Calculated properties

Sr$_{4}$PBiS (space group I4mm), under an applied pressure of 1 GPa
functional: HSEsol
calculated minimum vertical band gap: 1.050 eV

Pb5Se4Te (space group P-3m1)
functional: HSE
calculated minimum vertical band gap: 1.240 eV

CdTe (space group P-3m1)
functional: HSE06+D3(BJ)
calculated minimum vertical band gap: 1.752 eV
measured: CdTe (F-43m): band gap 1.4 eV (p-type electrode)

Ca$_{4}$TeSF$_{4}$ (space group Cmmm), uniaxial strain ε = +1.2% along [010]
functional: B3PW91
calculated minimum vertical band gap: 4.014 eV
median optical transition energy: 7.240 eV

As2Se3, sheet, -1.2% biaxial strain in its plane
functional: r²SCAN
calculated minimum vertical band gap: 1.032 eV

Sr$_{2}$Pb$_{4}$O$_{4}$BrCl$_{3}$ (space group P1)
functional: HSE
calculated minimum vertical band gap: 3.464 eV

TeAsI (space group P3m1)
functional: sX-LDA
calculated minimum vertical band gap: 1.336 eV

CsCl-type CsBr, biaxial ε$_{∥}$ = -2.4%, (110) plane
functional: TPSS
calculated minimum vertical band gap: 4.677 eV
measured: unstrained CsBr (Pm-3m): band gap 7.3 eV

NaAlGeSe$_{4}$ (space group I-4), fixed AgAlGeSe$_{4}$ cell
functional: HSE
calculated minimum vertical band gap: 3.180 eV

ZnHgSSe (space group P3m1)
functional: HSE
calculated minimum vertical band gap: 1.227 eV
directionally averaged hole effective mass (harmonic mean): 0.273 m0

K2NiF4-type Ca2SiO4 (space group I4/mmm)
functional: B3LYP
calculated minimum vertical band gap: 7.309 eV

C$_{5}$H$_{3}$BrN$_{2}$O$_{2}$ (space group P1), under an applied pressure of 4 GPa
functional: optB88-vdW
calculated minimum vertical band gap: 2.085 eV

C$_{6}$N$_{6}$O$_{3}$ (space group P2$_{1}$), biaxially strained by +2.25% in the (001) plane, cell otherwise fixed
functional: rVV10
calculated minimum vertical band gap: 2.700 eV

Be$_{2}$STe (space group I-42d)
functional: evGW0@r2SCAN
calculated minimum vertical band gap: 3.527 eV

PbLa$_{2}$Nb$_{2}$O$_{9}$ (space group I4/mmm)
functional: LDA (VWN)
calculated minimum vertical band gap: 1.944 eV

AsSe$_{2}$ (space group C2/m)
functional: r2SCAN+D3(BJ)
calculated minimum vertical band gap: 1.237 eV

BaZrO$_{3}$ (space group I4/mcm), strained +2.25% in shear between [100] and [001]
functional: DD-r2SCANH
calculated minimum vertical band gap: 5.518 eV
median optical transition energy: 10.74 eV
measured: unstrained BaZrO3 (cubic perovskite, Pm-3m): smallest direct gap 5.3 eV (Γ-Γ)

K7NaO4 (space group Imm2)
functional: HSE
calculated minimum vertical band gap: 1.957 eV

CdZn$_{2}$SeTe$_{2}$ (space group P3m1), uniaxial [11-20] strain of +1.5%, laterally clamped
functional: TPSSh
calculated minimum vertical band gap: 0.877 eV

MgHg2ZnTe4 (space group P-4m2)
functional: HSE
calculated minimum vertical band gap: 1.126 eV
directionally averaged hole effective mass (harmonic mean): 0.190 m0

chalcopyrite CdGeAs$_{2}$ (space group I-42d)
functional: SCAN0
calculated minimum vertical band gap: 1.286 eV
measured: band gap 0.55 eV (chalcopyrite)

Sc$_{2}$TaNbO$_{8}$ (space group Pnc2), under an applied pressure of 16 GPa
functional: HSE
calculated minimum vertical band gap: 4.768 eV

SNF$_{3}$ (space group Pnma), under an applied pressure of 2 GPa
functional: HSE06+D3
calculated minimum vertical band gap: 6.393 eV

SrGa$_{2}$O$_{4}$ (space group Pnma)
functional: evGW0@r2SCAN
calculated minimum vertical band gap: 5.050 eV

PdGeS$_{2}$Te (space group C2/m)
functional: revM11
calculated minimum vertical band gap: 6.140 eV

Hf$_{3}$TiO$_{8}$ (space group Pm-3m)
functional: GW (G₀W₀@r2SCAN)
calculated minimum vertical band gap: 3.014 eV

C$_{16}$H$_{12}$N$_{2}$O$_{8}$PtS$_{4}$ (space group P-1)
functional: r2SCAN+D3(BJ)
calculated minimum vertical band gap: 1.299 eV

PtSSe (space group P6$_{3}$mc)
functional: rev-vdW-DF2
calculated minimum vertical band gap: 0.670 eV

Sn2SSeTe2 (space group No. 3)
functional: B1WC
calculated minimum vertical band gap: 1.348 eV
median optical transition energy: 2.685 eV

Mg$_{2}$Ga$_{2}$O$_{5}$ (space group P6$_{3}$/mmc)
functional: HSE
calculated minimum vertical band gap: 4.181 eV
directionally averaged hole effective mass (harmonic mean): 2.478 m0
median optical transition energy: 11.41 eV

Cd$_{2}$Zn$_{2}$Se$_{3}$Te (space group C2), biaxial ε$_{∥}$ = +1%, (001) plane
functional: mBEEF
calculated minimum vertical band gap: 1.331 eV

CBr$_{3}$F$_{3}$Ge (space group C2/m), under an applied pressure of 4 GPa
functional: HSE06+D3
calculated minimum vertical band gap: 4.631 eV